First-principles data

## HfSi (Cmcm)
PBE results
ρ: 8.526 g cm⁻³
mean nearest-neighbor separation: 2.724 Å
unit cell dimension a: 3.742 Å
unit-cell parameter b: 6.461 Å
cell length c: 6.657 Å
mean distance between the hafnium site and the 10 closest atoms: 3.047 Å
measured: HfSi (FeB type, Pnma): density = 10.27 g/cm³

## Zn6GaBi (R-3m)
PBE results
volume: 18.6 Å3/atom

## NbSi4C5 (I-4m2)
GFN1-xTB (tight binding) results
elastic stiffness coefficient c33: 275.0 GPa
elastic stiffness coefficient c44: 94.69 GPa

## Na3YF6 (Fm-3m)
PBEsol results
conduction-band effective mass: 0.60 m_0

## BaNaAl8 (C2/m), with the lattice vectors of BaSrAl8
PBE results
mean nearest-neighbor separation: 2.819 Å
mean distance between the sodium site and the 16 closest atoms: 3.527 Å

## GeSi2N4 (P21/m)
PBE results
unit cell dimension a: 7.788 Å
unit-cell parameter b: 2.983 Å
cell length c: 7.819 Å
ρ: 3.888 g cm⁻³
mean nearest-neighbor separation: 1.757 Å
conventional unit cell angle β: 119.7 degrees

## Sr2ZrHfO6 (P4mm)
RPBE results
remark: doubtful: it includes the strain energy of another functional's geometry
E_form: -3.10 eV/atom

## Au2PdIn (P4/mmm)
PET-MAD-S 1.6 (machine-learned potential) results
elastic stiffness coefficient c44: 22.76 GPa
νH: 0.414
vL (polycrystal): 3.162 km s⁻¹
isotropic aggregate VS: 1.212 km s⁻¹
Debye temperature derived from elastic moduli: 157.5 K

## Zr2S3Se, ultrathin sheet, with the lattice vectors of Sn2S3Se
r2SCAN results
mean nearest-neighbor separation: 2.584 Å
vertical height h between the lowest and highest atoms: 3.046 Å
mean distance between the zirconium site and the 6 closest atoms: 2.600 Å

## InAlN2 (R3m), -1.6% uniaxial strain along [0001]
revTPSS results
conduction-band effective mass: 0.10 m_0

## ReMoSe4, sheet
r2SCAN results
remark: doubtful: it includes the strain energy of another functional's geometry
E_form: -0.44 eV/atom

## MgZnO2 (P-4m2), under biaxial strain of +2.4% in the (100) plane
HSE06@PBE results
calculated minimum direct energy gap: 3.367 eV
measured: MgZnO2 (alloy, P63mc): band gap = 4.5 eV (film)

## VNbS4, ultrathin sheet
r2SCAN results
calculated bandgap energy: 0.00 eV

## PbSnS2 (R-3m), under biaxial strain of +1% in the (11-20) plane
PBEsol results
elastic strain energy: 1.611 meV atom⁻¹
average in-plane stress (σxx + σyy)/2 (tensile > 0): 1.080 GPa

## GaAlSbAs (R3m)
PBEsol+D3 results
volume: 25.3 Å3/atom

## HfSn3O8 (C222), -0.75% biaxial strain in the (001) plane
rev-vdW-DF2 results
calculated bandgap energy: 2.48 eV

## ZnCdSn2O6 (Cm)
PBE results
volume: 14.1 Å3/atom

## Ta2VN3 (P-6), under biaxial strain of -2.25% in the (0001) plane
LDA results
remark: doubtful
density of states within about 0.2 eV of the Fermi energy: 0.179 states/eV per atom

## MoSSe, ultrathin sheet, +0.5% in-plane biaxial strain
HSE06@PBE results
calculated bandgap energy: 2.00 eV

## TiCu (P-6m2), at p = 10 GPa
RPBE results
volume: 13.9 Å3/atom
measured: TiCu (P4/mmm) at ambient pressure: volume = 14.08 Å³/atom (diffraction)

## Na2LaLuS4 (C2/m)
PBE results
E_form: -1.84 eV/atom

## LiAgFeTe2 (C2/m)
PBEsol results
remark: not the ground state
density of states within about 0.2 eV of the Fermi energy: 0.924 states/eV per atom
spin polarization P close to the Fermi level: -68.45 %
highest spin magnetic moment among all atomic sites: 2.856 μB

## MnPSe3 (R-3)
LDA results
remark: not the ground state
volume: 21.2 Å3/atom

## GaB2N2P (P3m1), at 12 GPa
PBEsol results
volume: 9.2 Å3/atom

## NbWS3Se (P3m1), +2% [11-20] uniaxial strain
r2SCAN+rVV10+SOC results
calculated bandgap energy: 0.00 eV

## Ge8SSe3Te4 (Pm), +1.6% uniaxial strain along [010]
rev-vdW-DF2 results
volume: 25.9 Å3/atom

## AuIn2Sb2 (C2/c)
AM05 results
remark: doubtful: it includes the strain energy of another functional's geometry
E_form: -0.08 eV/atom

## TlPbI3 (Cmcm), +4.5% [001]/[100] shear strain
r2SCAN results
conduction-band effective mass: 0.37 m_0

## thiospinel NiCo2S4
RPBE results
volume: 14.9 Å3/atom

## Sc2Se2Te (R3m)
LDA results
remark: doubtful: it includes the strain energy of another functional's geometry
E_form: -1.52 eV/atom

## HfTi2VSi4 (Pmm2)
MACE-MPA-0 (machine-learned potential) results
volume: 15.2 Å3/atom

## HfWO5 (Pmm2), under biaxial strain of -1% in the (001) plane
PBEsol results
elastic strain energy: 4.496 meV atom⁻¹
average in-plane stress (σxx + σyy)/2 (tensile > 0): -4.853 GPa